First-principles data

| Formula | Symmetry | System | experiment | Functional | Remark | Result |
|---|---|---|---|---|---|---|
| zinc telluride | - | - | highest zone-centre phonon = 176.8 cm⁻¹ (inelastic neutron scattering at room temperature) | PBE+D3(BJ) | without LO-TO splitting | highest phonon wavenumber at q = 0 (without LO–TO splitting) 184 cm^-1 |
| Ge7Si5 | P3m1, trigonal | (10-10) biaxial strain, ε = +1.5% | - | PET-OMAD-S (machine-learned potential) | - | E_strain 4.691 meV atom⁻¹; mean in-plane stress (negative in compression) 2.294 GPa |